{"formula": "gamma-TiAl", "sg": "P4/mmm", "case": "-3% uniaxial strain along [001]", "xc": "HISS", "remark": "without LO-TO splitting", "ω_max(Γ) [cm⁻¹]": 326}
{"formula": "tetragonal SrMgGa3", "sg": "I-4m2", "case": "fixed SrMgAl3 cell", "xc": "r²SCAN", "remark": "without LO-TO splitting", "ω_max(Γ) [cm⁻¹]": 227}
{"formula": "orthorhombic InAl3N4", "sg": "Amm2", "xc": "GGA-PBEsol", "remark": "without LO-TO splitting", "ω_max(Γ) [cm⁻¹]": 738}
{"formula": "L12 Pt3Ag", "sg": "Pm-3m", "case": "+1.6% strain along [001], no Poisson relaxation", "xc": "rVV10", "remark": "without LO-TO splitting", "ω_max(Γ) [cm⁻¹]": 182}
{"formula": "tetragonal Sc3Ti3Ru2Al4", "sg": "I4/mmm", "case": "[100], [001] shear strain component = +4.5%", "xc": "r²SCAN", "remark": "without LO-TO splitting", "ω_max(Γ) [cm⁻¹]": 367}
{"formula": "tetragonal zirconium nitride iodide", "sg": "P4/nmm", "xc": "HSE06+D3(BJ)", "remark": "without LO-TO splitting", "ω_max(Γ) [cm⁻¹]": 697}
{"formula": "orthorhombic CdZn2S2Se", "sg": "C222", "xc": "GGA-PBEsol", "remark": "without LO-TO splitting", "ω_max(Γ) [cm⁻¹]": 311}
{"formula": "orthorhombic NH4At", "sg": "Imm2", "xc": "GGA-PBEsol", "remark": "without LO-TO splitting", "ω_max(Γ) [cm⁻¹]": 3259}
{"formula": "InAl2N3", "sg": "Imm2", "case": "+3.6% biaxial strain in the (001) plane", "xc": "r²SCAN", "remark": "without LO-TO splitting", "ω_max(Γ) [cm⁻¹]": 694}
{"formula": "CoIr3Sb4Te4", "sg": "R3", "case": "+2.4% biaxial strain in the (0001) plane", "xc": "GGA-PBEsol", "remark": "without LO-TO splitting", "ω_max(Γ) [cm⁻¹]": 222}
{"formula": "rhombohedral InAl4P2Sb3", "sg": "R3m", "case": "pressure: 4 GPa", "xc": "r²SCAN", "remark": "without LO-TO splitting", "ω_max(Γ) [cm⁻¹]": 465}
{"formula": "Ag3Au2Zn", "sg": "P4/mmm", "xc": "PET-OMAD-S (machine-learned potential)", "remark": "without LO-TO splitting", "ω_max(Γ) [cm⁻¹]": 167}
{"formula": "tetragonal TiNbSi", "sg": "P4/nmm", "xc": "HSE06", "remark": "without LO-TO splitting", "ω_max(Γ) [cm⁻¹]": 397}
{"formula": "monoclinic Na2LaBiTeS3", "sg": "Pm", "case": "+1% strain applied along the [001] axis", "xc": "r²SCAN", "remark": "without LO-TO splitting", "ω_max(Γ) [cm⁻¹]": 246}
{"formula": "V6WGe", "sg": "Pm-3", "xc": "PET-OMat-S (machine-learned potential)", "remark": "without LO-TO splitting", "ω_max(Γ) [cm⁻¹]": 298}
{"formula": "orthorhombic strontium disulfide", "sg": "Immm", "xc": "GGA-PBEsol", "remark": "without LO-TO splitting", "ω_max(Γ) [cm⁻¹]": 466, "expt.": "SrS2 (C2/c): highest zone-centre phonon 474 cm⁻¹ (nanostructure, Raman)"}
{"formula": "tetragonal Ti3Pd5", "sg": "P4/mmm", "case": "-1.6% biaxial strain parallel to (110)", "xc": "r²SCAN", "remark": "without LO-TO splitting", "ω_max(Γ) [cm⁻¹]": 274}
{"formula": "V4Pt", "sg": "R-3m", "xc": "GGA-PBEsol", "remark": "without LO-TO splitting", "ω_max(Γ) [cm⁻¹]": 313}
{"formula": "trigonal InGaNAs", "sg": "P3m1", "xc": "r²SCAN", "remark": "without LO-TO splitting", "ω_max(Γ) [cm⁻¹]": 622}
{"formula": "MoPt4", "sg": "I4/m", "case": "-1% biaxial strain in the (001) plane", "xc": "GGA-PBEsol", "remark": "without LO-TO splitting", "ω_max(Γ) [cm⁻¹]": 184}
{"formula": "tetragonal strontium thioaluminate", "sg": "I422", "case": "+1.6% biaxial strain parallel to (110)", "xc": "GGA-PBEsol", "remark": "without LO-TO splitting", "ω_max(Γ) [cm⁻¹]": 494}
{"formula": "monoclinic BiSbAlS4Br", "sg": "Cm", "case": "-1.6% biaxial strain parallel to (001)", "xc": "r2SCAN+D3(BJ)", "remark": "without LO-TO splitting", "ω_max(Γ) [cm⁻¹]": 361}
{"formula": "trigonal SnGe4Si", "sg": "P3m1", "xc": "PET-OMAD-S (machine-learned potential)", "remark": "without LO-TO splitting", "ω_max(Γ) [cm⁻¹]": 370}
{"formula": "Cd2GeTe4", "sg": "I-4", "xc": "HSE06", "remark": "without LO-TO splitting", "ω_max(Γ) [cm⁻¹]": 240}
{"formula": "tetragonal MoPtAl2", "sg": "P4/mmm", "case": "ε_biax = -3% in the (001) plane, all other strains zero", "xc": "rev-vdW-DF2", "remark": "without LO-TO splitting", "ω_max(Γ) [cm⁻¹]": 392}
{"formula": "MgCd2STe2", "sg": "Cm", "xc": "PET-OMAD-S (machine-learned potential)", "remark": "without LO-TO splitting", "ω_max(Γ) [cm⁻¹]": 333}
{"formula": "orthorhombic Cs2InGaH4", "sg": "Amm2", "xc": "GGA-PBEsol", "remark": "without LO-TO splitting", "ω_max(Γ) [cm⁻¹]": 1560}
{"formula": "rhombohedral Ga7AsSb6", "sg": "R3m", "xc": "PET-MAD-S 1.6 (machine-learned potential)", "remark": "without LO-TO splitting", "ω_max(Γ) [cm⁻¹]": 255}
{"formula": "CoPt2Cu", "sg": "P4/mmm", "xc": "SevenNet-0 (machine-learned potential)", "remark": "without LO-TO splitting", "ω_max(Γ) [cm⁻¹]": 191}
{"formula": "monoclinic MgBiS2I", "sg": "C2/m", "xc": "r²SCAN", "remark": "without LO-TO splitting", "ω_max(Γ) [cm⁻¹]": 313}
{"formula": "V2NAs", "sg": "P63/mmc", "xc": "GGA-PBEsol", "remark": "without LO-TO splitting", "ω_max(Γ) [cm⁻¹]": 589}
{"formula": "LiO2Cl", "sg": "Cmcm", "case": "at 3 GPa", "xc": "PET-OMat-S+D3(BJ) (machine-learned potential)", "remark": "without LO-TO splitting", "ω_max(Γ) [cm⁻¹]": 811}